Simulation summary

Compound, Space group, System, Functional, Remark, ΔHf [eV/atom], experiment
monoclinic Ge2Sb2S5, "Cm, #8", -, r2SCAN+rVV10, doubtful: it includes the strain energy of another functional's geometry, -0.25, -
cubic PdSbTe, "P2_13, #198", -, revTPSS, doubtful: it includes the strain energy of another functional's geometry, -0.36, -
monoclinic Li2CO3, "C2/m, #12", -, DFT (r2SCAN), doubtful: it includes the strain energy of another functional's geometry, -1.95, Li2CO3 (C2/c): formation enthalpy -1200 kJ/mol (thermochemical compilation)
orthorhombic WZrMo2Se8, "Pmm2, #25", -, optB88-vdW, doubtful: it includes the strain energy of another functional's geometry, -0.73, -
orthorhombic ordered Hf0.5Zr0.5O2, "Pmmn, #59", -, DFT-PBEsol, -, -3.51, -
Sc3AlInN5, Imm2, -, DFT (r2SCAN), doubtful: it includes the strain energy of another functional's geometry, -1.52, -
1T-HfS2, "P-3m1, #164", -, SevenNet-0+D3(BJ) (machine-learned potential), -, -1.69, -
InGaAl2O6, Cm, -, PBEsol+D3(BJ), doubtful: it includes the strain energy of another functional's geometry, -2.40, -
Ga2CS, R3m, -, PET-MAD-S 1.6 (machine-learned potential), -, -0.19, -
orthorhombic WZrTe4, "Pmn2_1, #31", -, r2SCAN+D3(BJ)+SOC, doubtful: it includes the strain energy of another functional's geometry, -0.39, -
orthorhombic Pt3PdSi4, "Pmc2_1, #26", -, DFT (r2SCAN), doubtful: it includes the strain energy of another functional's geometry, -0.65, -
tetragonal ordered GaSb0.5As0.5, "P4mm, #99", "freestanding sheet, 1-layer", PET-OMAD-S (machine-learned potential), doubtful: it includes the strain energy of another functional's geometry, 0.07, -
TiMoPt2Ni2, Cm, -, MACE-MPA-0 (machine-learned potential), -, -0.46, -
Al8C4SO3, R3m, -, DFT-PBEsol, -, -0.89, -
hexagonal Al4B4N4SbAs3, "P-6m2, #187", -, PBE+D3(BJ), -, -0.04, -
monoclinic ordered W0.5Mo0.5Te2, "C2/m, #12", "freestanding sheet, 1-layer", PET-OMat-S (machine-learned potential), doubtful: it includes the strain energy of another functional's geometry, -0.18, -